DFT results

AM05 run on Sn4S3Te (Amm2), +1.6% biaxial strain in the (100) plane finished: volume = 26.8 Å³ per atom
DFT (PBEsol) run on Ti2MgO4 spinel (Fd-3m, No. 227) finished: volume = 10.7 Å³ per atom
DFT (r2SCAN) run on Fe3LaSr2O9 (P-3m1, No. 164), ε_biax = -1% in the (0001) plane finished: volume = 11.3 Å³ per atom
hybrid DFT (HSE06) run on HfCdO3 (R-3, No. 148) finished: volume = 13.1 Å³ per atom
DFT (PBEsol) run on ScRh2Ga4 (R-3m) finished: volume = 15.7 Å³ per atom
optB88-vdW run on hcp Cd (P63/mmc), at 1.5 GPa (remark: doubtful: the k-mesh, or the interpolation on it, may be too coarse) finished: volume = 21.4 Å³ per atom; vs expt.: Cd (P63/mmc) at ambient pressure: volume = 21.59 Å³/atom (diffraction)
vdW-DF-C09 run on TaPCl (Cm), -2% biaxial strain in the (001) plane finished: volume = 18.4 Å³ per atom
SevenNet-l3i5 (machine-learned potential) run on PtCa2 (Fm-3m, No. 225) finished: volume = 29.2 Å³ per atom